DFT results

Crystal & Symmetry & System & Theory & Remark & Result & expt. \\
\hline
Co2Pt & Cm & - & BEEF-vdW & - & N(E) within ~0.2 eV of E_F 0.925 states/eV per atom; spin polarisation in the vicinity of the Fermi level -70.03 %; largest local spin magnetic moment μ_spin 1.872 Bohr magnetons & - \\
HfPd2In & P4/mmm & +1.6% biaxial strain in the (001) plane & HSE & - & N(E) within ~0.2 eV of E_F 0.374 states/eV per atom; ⟨v_F⟩ 5.051 10⁵ m/s; strain-induced change in total energy 5.903 meV atom⁻¹; mean biaxial stress (tension positive) 3.144 GPa & - \\
NbMo2S3Se3 & Cm & - & rev-vdW-DF2 & - & N(E) within ~0.2 eV of E_F 0.357 states/eV per atom & - \\
BiTeSe3 & P21/m & at 6 GPa & WC & - & N(E) within ~0.2 eV of E_F 0.136 states/eV per atom & - \\
Ti5Fe4Rh & P4/mmm & - & AM05 & - & N(E) within ~0.2 eV of E_F 0.687 states/eV per atom; spin polarisation in the vicinity of the Fermi level 8.75 %; largest local spin magnetic moment μ_spin 0.132 Bohr magnetons & - \\
AgCu5P & P4/mmm & - & vdW-DF2 & - & N(E) within ~0.2 eV of E_F 0.349 states/eV per atom & - \\
GeSiC & Ima2 & at 1.5 GPa & BEEF-vdW & - & N(E) within ~0.2 eV of E_F 0.391 states/eV per atom & - \\
Ti2MoAl & P4/mmm & - & DFT-LDA & - & N(E) within ~0.2 eV of E_F 0.644 states/eV per atom; ⟨v_F⟩ 3.648 10⁵ m/s & - \\
W3Mo3Pt2 & P-4m2 & +2.4% biaxial strain in the (001) plane & HSE & - & N(E) within ~0.2 eV of E_F 0.597 states/eV per atom & - \\
Fe3CoPtNi & P4mm & - & r²SCAN & - & N(E) within ~0.2 eV of E_F 0.604 states/eV per atom; spin polarisation in the vicinity of the Fermi level -54.40 %; largest local spin magnetic moment μ_spin 3.085 Bohr magnetons & - \\
MgZrPdHg & F-43m & - & M06-SX & - & N(E) within ~0.2 eV of E_F 0.356 states/eV per atom; ⟨v_F⟩ 7.292 10⁵ m/s & - \\
Zr4ZnC2Bi & P-6m2 & -2% biaxial strain in the (10-10) plane & r²SCAN & - & N(E) within ~0.2 eV of E_F 0.528 states/eV per atom; strain-induced change in total energy 9.998 meV atom⁻¹; mean biaxial stress (tension positive) -4.589 GPa & - \\
Ti2Co4NiIr & P4/mmm & on the lattice of Ti2Co4IrPt & DFT-LDA & - & N(E) within ~0.2 eV of E_F 1.354 states/eV per atom; spin polarisation in the vicinity of the Fermi level -21.16 %; largest local spin magnetic moment μ_spin 0.315 Bohr magnetons & - \\
Sc2Ni6B & Fm-3m & +0.8% uniaxial strain along [110] & HSE12s & - & N(E) within ~0.2 eV of E_F 0.528 states/eV per atom; strain-induced change in total energy -2.184 meV atom⁻¹; σ (uniaxial, tension positive) -1.645 GPa & - \\
Cr3Si-type V3Pt & - & -1% biaxial strain in the (001) plane & MS-PBEl & - & N(E) within ~0.2 eV of E_F 1.333 states/eV per atom & - \\
Ba2PtF6 & I4/mmm & - & AM05+U & doubtful: a missing or small moment may come from starting with too little spin, or none & N(E) within ~0.2 eV of E_F 0.120 states/eV per atom & - \\
Hf2V3Co & R-3m & at 10 GPa & SCAN+rVV10 & - & N(E) within ~0.2 eV of E_F 0.733 states/eV per atom & - \\
ordered Sn0.5Si2.5C & Pmm2 & +3.6% shear strain between [010] and [100] & GFN1-xTB (tight binding) & doubtful: it relaxed to a cell whose proportions differ from the given one's by over 8% & N(E) within ~0.2 eV of E_F 0.402 states/eV per atom; strain-induced change in total energy 6.477 meV atom⁻¹; shear component of the stress tensor 3.877 GPa & - \\
PdAg2Se & Cmcm & -2.25% biaxial strain in the (001) plane & r²SCAN & - & N(E) within ~0.2 eV of E_F 0.118 states/eV per atom; strain-induced change in total energy 6.456 meV atom⁻¹; mean biaxial stress (tension positive) -2.465 GPa & - \\
FeCoPtPd & Pmmm & - & rMS-RPBEl & - & N(E) within ~0.2 eV of E_F 0.428 states/eV per atom; ⟨v_F⟩ 5.219 10⁵ m/s; spin polarisation in the vicinity of the Fermi level -15.76 %; largest local spin magnetic moment μ_spin 3.192 Bohr magnetons & - \\
Ta7Co & Pm-3 & +1.5% biaxial strain in the (001) plane & GGA-PBEsol & - & N(E) within ~0.2 eV of E_F 0.998 states/eV per atom; strain-induced change in total energy 8.231 meV atom⁻¹; mean biaxial stress (tension positive) 5.243 GPa & - \\
fcc Co & - & - & DFT-LDA & - & N(E) within ~0.2 eV of E_F 1.212 states/eV per atom; ⟨v_F⟩ 3.574 10⁵ m/s; spin polarisation in the vicinity of the Fermi level -59.17 %; largest local spin magnetic moment μ_spin 1.544 Bohr magnetons & Co (cubic close-packed (fcc), nanocrystalline, Fm-3m): ordered moment 1.8 μB (film, 21.6 nm, for Co, 300 K, SQUID magnetometry) \\
Ti5Nb4Ir & P4/mmm & - & r2SCAN-L & - & N(E) within ~0.2 eV of E_F 1.570 states/eV per atom & - \\
NdNiAl2 & Cmcm & - & GGA-PBEsol & doubtful: the run may have ended in a false, metastable or unconverged electronic or spin state & N(E) within ~0.2 eV of E_F 2.152 states/eV per atom; spin polarisation in the vicinity of the Fermi level 72.46 %; largest local spin magnetic moment μ_spin 3.116 Bohr magnetons & - \\
LaZn4Ga2 & Cmmm & at 5 GPa & PBEsol+SOC & - & N(E) within ~0.2 eV of E_F 0.302 states/eV per atom & - \\
AgCuAu3Sn3 & P3m1 & - & r²SCAN & - & N(E) within ~0.2 eV of E_F 0.365 states/eV per atom & - \\
IrRh6Zn & P4/mmm & - & r²SCAN & doubtful: the average over energy may be far from the value at the Fermi level itself, and can even change the other way & N(E) within ~0.2 eV of E_F 0.898 states/eV per atom & - \\
Ni2CoPb & F-43m & - & MGGAC & - & N(E) within ~0.2 eV of E_F 0.696 states/eV per atom; ⟨v_F⟩ 4.987 10⁵ m/s; spin polarisation in the vicinity of the Fermi level -40.77 %; largest local spin magnetic moment μ_spin 1.772 Bohr magnetons & - \\
LaIrZn & P-62m & - & HSE & - & N(E) within ~0.2 eV of E_F 0.370 states/eV per atom & - \\
Ta2SC & P63/mmc & - & GGA-PBEsol & - & N(E) within ~0.2 eV of E_F 0.362 states/eV per atom & - \\
L12 AuCu3 & Pm-3m & - & DFT-LDA & - & N(E) within ~0.2 eV of E_F 0.283 states/eV per atom; ⟨v_F⟩ 9.644 10⁵ m/s & - \\
ZrSi2 & P6422 & - & r²SCAN & - & N(E) within ~0.2 eV of E_F 0.402 states/eV per atom; G_VRH 104.9 GPa; Hill Young's modulus E_H 250.2 GPa; second-order elastic constant C11 274.8 GPa; second-order elastic constant C12 61.59 GPa; second-order elastic constant C13 47.64 GPa & ZrSi2 (Cmcm): Young's modulus 262.82 GPa (293 K) \\